1. GeNi₃S₂Se₂ (C2): BEEF-vdW electronic DOS in a window of about ±0.4 eV centered on the Fermi energy 0.795 states/eV per atom
2. AsB₃N₂ (P3m1): GFN1-xTB (tight binding) electronic DOS in a window of about ±0.4 eV centered on the Fermi energy 0.014 states/eV per atom
3. lead sulfide (P2₁/m): DSH calculated largest E_g near the Fermi energy 1.688 eV, calculated electronic gap between occupied and empty levels 1.688 eV; vs measured: PbS (Fm-3m): band gap = 0.41 eV (powder, diffuse reflectance)
4. Cl₄Cu₂Zn (I-42m): SOGGA calculated minimum direct energy gap 1.191 eV
5. magnesium sesquicarbide (C2/m), Sn-on-Mg substitution, 1-in-24 replacement: DFT-r2SCAN lattice parameter along the a axis 4.821 Å, b 4.719 Å, cell parameter along the c axis 5.061 Å, average bond length at the dopant site (6 nearest neighbors) 2.544 Å, change in average atomic volume 2.371 %
6. Fe₁₃Ge₃ (Pm-3m), Ir-on-Fe substitution (site 2 of 4), 1-in-26 replacement: BEEF-vdW (remark: doubtful: it includes the strain energy of another functional's geometry) ΔE_sub 0.11 eV
7. rhombohedral barium bismuthate (R-3), Na-on-Ba substitution, 1-in-6 replacement: rev-vdW-DF2 ΔE_sub 3.96 eV
8. Al₂MoW₅ (P-4m2): PET-OMat-S (machine-learned potential) G_H 117.1 GPa, Young's modulus (Voigt–Reuss–Hill average) 302.1 GPa, c11 467.1 GPa, c12 137.0 GPa, c13 116.3 GPa, c33 480.3 GPa
9. Cd₂NiPd₄Pt₃Sc₄Zn₂ (Fmm2): SG4 electronic DOS in a window of about ±0.4 eV centered on the Fermi energy 0.474 states/eV per atom
10. bismuth sulfide (R-3c), (0001) slab, 6.2 Å thick film: DFT (LDA) IP 5.08 eV
11. rock-salt hafnium nitride, Ce-on-Hf substitution, 1-in-16 replacement: DFT-PBEsol lattice parameter along the a axis 4.533 Å, average bond length at the dopant site (6 nearest neighbors) 2.362 Å, change in average atomic volume 2.086 %
12. At₂H₄MgO₂ (C2/m), N-on-O substitution, 1-in-8 replacement: MS-PBEl (remark: doubtful: it includes the strain energy of another functional's geometry) ΔE_sub 3.60 eV